Task: estimate the PBEsol result for Rb3Bi (Fm-3m) (P = 2 GPa).
Answer: volume per atom 38.7 A^3/atom

Task: estimate the PBEsol0 result for Ge13Si (R3m).
Answer: calculated energy band gap 1.32 eV

Q: What does MACE-MPA-0+D3(BJ) (machine-learned potential) give for Mg2ScGa3O8 (Cm) ((001) biaxial strain, ε = -1.5%)?
A: The strain energy Es is 3.186 meV per atom and the average in-plane stress (σxx + σyy)/2 (tensile > 0) is -3.143 GPa.

Task: estimate the r2SCAN result for W2MoN3 (Amm2) (-1% biaxial strain in the (001) plane).
Answer: volume per atom 10.1 A^3/atom

Q: What does PET-OMAD-S (machine-learned potential) give for BaSrTi2O6 (Pm) (under uniaxial strain of -3% in the [100] direction)?
A: The volume per atom is 12.2 A^3/atom.

Q: What does PET-MAD-S 1.6 (machine-learned potential) give for LiMgF3 (Cmcm)?
A: The volume per atom is 9.7 A^3/atom.

Task: estimate the PBEsol result for Ga3AlN4 (Pm) ((001) biaxial strain, ε = -2%).
Answer: unit-cell edge length a 5.038 Å, b 3.101 Å, lattice parameter c 5.550 Å, mass density 5.596 g/cm^3, mean distance to the closest neighbouring atom 1.902 Å and shortest bond length from Ga to its first coordination sphere 1.919 Å

Q: What does HSE06 give for WSSe (P-3m1)?
A: The calculated lowest direct band-gap energy E_dir is 2.244 eV.
In the lab, WSSe (alloy, P63/mmc) shows an optical gap of 1.77 eV (1 layer, micro-photoluminescence peak).

Task: estimate the HSE06@PBE result for ZrSi2O6 (C222) (P = 2 GPa).
Answer: calculated energy band gap 6.83 eV

Task: estimate the PBE result for TaNbO5 (P2/m).
Answer: calculated energy band gap 1.76 eV

Q: What does rev-vdW-DF2 give for ZnPb2SnO5 (P3m1) (-1.6% biaxial strain in the (0001) plane)?
A: The volume per atom is 15.8 A^3/atom.

Task: estimate the HSE06@PBE result for a two-dimensional crystal of BP.
Answer: calculated energy band gap 1.36 eV

Q: What does GW (G₀W₀@PBE) give for GaN (P-6m2)?
A: The calculated energy band gap is 2.25 eV.
Measurements on GaN (phase not stated) find a band gap of 3.4 eV (direct, approximate).

Task: estimate the r2SCANh result for In3Ga3P4Sb2 (Cm).
Answer: calculated lowest direct band-gap energy E_dir 1.065 eV

Q: What does LDA give for FeNiB2 (I4_1md)?
A: The magnetic moment is 0.18 Bohr magnetons per atom.

Q: What does PBEsol give for TiSiC2 (P3m1) ((0001) biaxial strain, ε = -1%) (remark: doubtful)?
A: The εs is 19.8.